Computed values

hexagonal diamond elemental tin [P63/mmc], -0.5% equibiaxial strain in (0001) by r2SCAN → volume 35.1 A^3/atom; vs measured: unstrained Sn (I41/amd): volume 27.06 Å³/atom (298 K, diffraction)
Zn2SSe [I-42d], -1% biaxial strain in the (110) plane by PBEsol (remark: without LO-TO splitting) → top zone-centre optical mode 322 cm⁻¹
Ti3Nb2Cu [P4/mmm] by LDA (VWN) → N(E) within ~0.2 eV of E_F 1.446 states/eV per atom
magnesium orthogermanate (Mg2GeO4) [P-3m1] by rigid-ion Morse (force field) → elastic constant C44 53.80 GPa, highest zone-center phonon frequency of the computed cell 882.6 cm⁻¹, ν_H 0.307, v_L (polycrystal) 6.685 km s⁻¹, speed of sound (shear waves, polycrystal) 3.529 km s⁻¹, θ_D from the mean sound velocity 521.9 K; vs measured: Mg2GeO4 (olivine structure, Pnma): longitudinal speed of sound 7.31 km/s (polycrystal, bulk density 4.038 g/cm3), transverse speed of sound 4.4 km/s (polycrystal, bulk density 4.028 g/cm3)
V2GaC [R3m] by PET-OMat-S (machine-learned potential) → bulk modulus B_0 162 GPa
MgTi2B6 [P6/mmm], lattice parameters set to MgSc2B6 values by r2SCAN → electrical resistivity at 300 K 20.6 micro-ohm cm
Au2ZnSiTe4 [I-4] by HSE06 → volume 29.3 A^3/atom
4H-zinc(II) sulfide, -2% strain applied along the [11-20] axis by r2SCAN → a 3.812 Å, c lattice constant 12.51 Å, crystal density 4.169 g/cc, ⟨d_NN⟩ 2.324 Å, shortest Zn nearest-neighbour distance 2.323 Å, first-shell Zn bond distance (max.) 2.335 Å; vs measured: unstrained ZnS (4H, P63mc): a = 3.82, c = 12.48 Å; unstrained ZnS (phase not stated): density 4.08 g/cm³ (CVD)
ordered Mg2Sn0.5Ge0.5O4 [P3m1] by MACE-MPA-0 (machine-learned potential) → elastic constant C44 38.21 GPa, ν_H 0.335, v_L (polycrystal) 6.114 km s⁻¹, speed of sound (shear waves, polycrystal) 3.049 km s⁻¹, θ_D from the mean sound velocity 444.8 K
BaHfIrAl [F-43m] by PET-OMat-S (machine-learned potential) → min. optical phonon freq. at Γ (imag. as negative) 71.30 cm⁻¹
Bi2Pd [Fm-3m] by r2SCAN → volume 26.3 A^3/atom; vs measured: Bi2Pd (I4/mmm): volume 24.46 Å³/atom (diffraction)
chalcopyrite cadmium tin diarsenide [I-42d] by r2SCAN → volume 28.4 A^3/atom
CoPdCu2N [P4/mmm], -3% equibiaxial strain in (001) by AM05 → total magnetic moment per atom 0.30 μ_B/atom
InAl3P2As2 [P-4m2], +2% uniaxial strain along [110] by r2SCAN → a 4.039 Å, c lattice constant 11.29 Å, crystal density 3.676 g/cc, ⟨d_NN⟩ 2.442 Å, shortest Al nearest-neighbour distance 2.406 Å, first-shell Al bond distance (max.) 2.449 Å
CuPbAsO4 [P-1] by EV93 → computed E_g 2.17 eV
zinc metagermanate (ZnGeO3) [R32] by PBEsol → min. optical phonon freq. at Γ (imag. as negative) 93.75 cm⁻¹, direction-averaged lattice contribution to the thermal conductivity at 300 K 6.940 W/(m K), κ_L perpendicular to c at 300 K 6.120 W/(m K), lattice thermal conductivity (κ_xx + κ_yy + κ_zz)/3 at 300 K with one isotope per element 7.050 W/(m K)
InAl2N3 [Cc] by r2SCAN → static relative permittivity 9.4
Zr4C2TeSe [P-6m2] by PBEsol → N(E) within ~0.2 eV of E_F 0.217 states/eV per atom, Voigt–Reuss–Hill shear modulus 107.5 GPa, polycrystalline Young's modulus (Hill) 262.5 GPa, elastic constant C11 275.3 GPa, elastic constant C12 81.57 GPa, elastic constant C13 101.6 GPa
MgAcSnBr [R-3m] by r2SCAN+D3(BJ) → computed E_g^dir 1.194 eV
ordered Cd0.5Zn0.5Se0.5Te0.5 [R3m] by PBEsol → computed E_g 0.65 eV
TaNiAl [Imma], lattice parameters set to TaAgAl values by r2SCAN → min. optical phonon freq. at Γ (imag. as negative) 24.82 cm⁻¹
ε-Ti2N [P42/mnm], -0.75% uniaxial strain along [110] by SCAN → N(E) within ~0.2 eV of E_F 0.460 states/eV per atom
W6AlGa2C3 [Cm] by PBEsol → N(E) within ~0.4 eV of E_F 0.592 states/eV per atom, Voigt–Reuss–Hill shear modulus 95.49 GPa, polycrystalline Young's modulus (Hill) 249.1 GPa, highest zone-center phonon frequency of the computed cell 697.6 cm⁻¹, alloy formation enthalpy from the R3m parent compounds W2GaC and W2AlC 3.285 meV atom⁻¹, ν_H 0.304
RbMgAuS2 [Cmme] by MACE-MPA-0 (machine-learned potential) → formation energy -1.03 eV per atom